DFT-HSE06 run on tetragonal lithium manganese(III) oxide (I4_1/amd) finished: V/N = 9 Å3/atom [observed: volume = 9.22 Å³/atom (diffraction)]
r²SCAN+rVV10 run on Pb2Sc7N6 (P6_3/mmc) finished: V/N = 14 Å3/atom
r²SCAN+D4 run on vanadium pentoxide (C2/m) finished: V/N = 12 Å3/atom [observed: volume = 12.42 Å³/atom (diffraction)]
DFT-r2SCAN run on CmZn15GaGe15As24P8 (P1) finished: V/N = 22 Å3/atom